Experiment gives unstrained Ti2Sn (P63/mmc) a volume of 17.81 Å³/atom (diffraction). According to N12, Ti2Sn (P6_3/mmc, No. 194) (ε_biax = -2.4% in the (10-10) plane) has a volume of 17.1 Å³ per atom.

At the PET-MAD-S 1.6 (machine-learned potential) level, Hf4InBi (Cmmm, No. 65) shows a volume of 22.3 Å³ per atom.

At the PET-OMAD-S+D3(BJ) (machine-learned potential) level, C16H11IO (P1, No. 1) shows a volume of 10.3 Å³ per atom.

In experiments on unstrained NbAs (I41md), the volume is 17.39 Å³/atom (diffraction). At the HSE06 level, NbAs (I41md) (-2.25% uniaxial strain along [110]) shows a volume of 17.0 Å³ per atom.

At the PBEsol level, La3Cu2Zn4 (C2/m, No. 12) shows a volume of 20.8 Å³ per atom.

According to PET-OMat-S (machine-learned potential), In4HgTe3 (Pmmm, No. 47) has a volume of 31.0 Å³ per atom.

At the PET-OMAD-S (machine-learned potential) level, Ti2CuAl2 (R3m, No. 160) shows a volume of 15.4 Å³ per atom.

At the PET-OMAD-S (machine-learned potential) level, YNiGe2 (Cmcm) (+3% biaxial strain in the (010) plane) shows a volume of 17.7 Å³ per atom.

Experimentally, CO2 (Pa-3) has a volume of 14.82 Å³/atom (150 K, diffraction). At the SevenNet-l3i5+D3(BJ) (machine-learned potential) level, CO2 (P4_2/mnm, No. 136) shows a volume of 14.3 Å³ per atom.

At the HSE03 level, FePb4 (P4/mcc, No. 124) (remark: doubtful) shows a volume of 27.6 Å³ per atom.

According to PET-OMat-S (machine-learned potential), Hf2CrMn3 (R-3m, No. 166) (ε_biax = -1.2% in the (10-10) plane) has a volume of 14.2 Å³ per atom.

At the HSE06 level, BaCaMnO4 (I4mm) shows a volume of 13.2 Å³ per atom.

According to r2SCAN+D3(BJ), GaB7N8 (Imm2, No. 44) has a volume of 9.7 Å³ per atom.

According to PBEsol, CdZnS2 (P4/mmm) has a volume of 18.0 Å³ per atom.

According to PBEsol, Li2MnCl4 (I-42m) (+1.6% biaxial strain in the (001) plane) has a volume of 23.6 Å³ per atom.

According to r2SCAN, In5GaAs3Sb3 (Pmm2, No. 25) (ε_biax = +1.5% in the (100) plane) has a volume of 31.4 Å³ per atom.